Compound	Symmetry	System	Functional	Remark	Result	measured
Ge3AsP2	C2/m	sheet, 1 layer	r2SCAN+D3(BJ)	doubtful	electron band mass 0.26 m0	-
calcium magnesium selenide (Ca<sub>5</sub>MgSe<sub>6</sub>)	P-62m, no. 189	-	PET-MAD-S 1.6 (machine-learned potential)	doubtful: the cell and its end members may not have kept one structure	enthalpy of mixing ΔH<sub>mix</sub> from the P63mc end members MgSe and CaSe 21.07 meV/atom	-
intermetallic MgLa<sub>2</sub>Sn<sub>9</sub>	P4/mmm, no. 123	Pb replacing Sn (site 3 of 4), substituted fraction x = 1/18	r2SCAN+D3(BJ)	doubtful: it includes the strain energy of another functional's geometry	substitution energy 0.09 eV	-
BS2	P21/c	C substituting for B (site 2 of 2), 1 in 8	mBEEF	-	total magnetization of the cell 0.998 Bohr magnetons; largest atomic spin magnetic moment 0.349 Bohr magnetons	-
Hf4NbC2N3	Cm	Cl substituting for C (site 1 of 2), 1 in 6	r2SCAN	-	substitution energy 3.33 eV	-
Te (001)	Pm-3m, no. 221	slab thickness = 6.5 Å	r2SCAN+SOC	-	calculated band gap E<sub>g</sub> 0.00 eV	bulk Te (helical chains): band gap = 0.33 eV
Hf3B2	P4/mbm	-	PET-OMat-S (machine-learned potential)	-	average volume per atom 14.6 Å^3/atom	-
TaHf2S4Se2	Cm	-	MS0	-	electronic density of states near the Fermi level (within about 0.4 eV) 0.436 states/eV per atom	-
Ta<sub>2</sub>CSb<sub>2</sub>	R-3m, no. 166	-	rVV10	-	electronic density of states near the Fermi level (within about 0.2 eV) 0.461 states/eV per atom; C<sub>11</sub> 192.1 GPa; C<sub>12</sub> 54.79 GPa; C<sub>13</sub> 23.01 GPa; C<sub>33</sub> 66.40 GPa; C<sub>44</sub> -1.05 GPa	-
beryllium mercury telluride (BeHg<sub>6</sub>Te<sub>7</sub>)	R3, no. 146	Ga replacing Hg (site 1 of 2), substituted fraction x = 1/12	r2SCAN	-	lattice constant a 11.98 Å; length of lattice vector c 11.21 Å; mean dopant-site bond length (CN = 4) 2.691 Å; ΔV/V (per-atom volumes) -0.317 %	-
barium ruthenium iridium arsenide (BaRuIrAs<sub>2</sub>)	I-4m2, no. 119	-	PBEsol	-	C<sub>33</sub> 104.2 GPa; C<sub>44</sub> 30.57 GPa; VRH Poisson's ratio 0.282; longitudinal sound speed in the polycrystalline material 4.072 km/s; polycrystalline shear wave velocity 2.244 km/s; θ<sub>D</sub> from the mean sound velocity 270.4 K	-
V5Pd	C2/m	(110) surface, 11.4 Å film	HISS	doubtful: it includes the strain energy of another functional's geometry	surface energy γ 2.57 J/m^2	-
gamma-InSe	R3m, no. 160	Ir replacing Se (site 1 of 2), doped with 7.14% iridium	HSE06+D3(BJ)	-	calculated widest DOS gap near the Fermi level E<sub>F</sub> 1.239 eV; calculated E<sub>gap</sub> (HOMO-LUMO) 0.000 eV	undoped InSe (R3m): band gap = 1.26 eV (300 K, Photoluminescence)
YNiGeSi	Cmcm	-	rMS-RPBEl	-	electronic density of states near the Fermi level (within about 0.2 eV) 0.354 states/eV per atom	-
In<sub>5</sub>P<sub>4</sub>As	R-3m, no. 166	-	HISS	doubtful	electronic density of states near the Fermi level (within about 0.2 eV) 0.318 states/eV per atom	-
La<sub>8</sub>P<sub>3</sub>NS<sub>3</sub>	R-3m, no. 166	-	r2SCAN	-	average volume per atom 27.4 Å^3/atom	-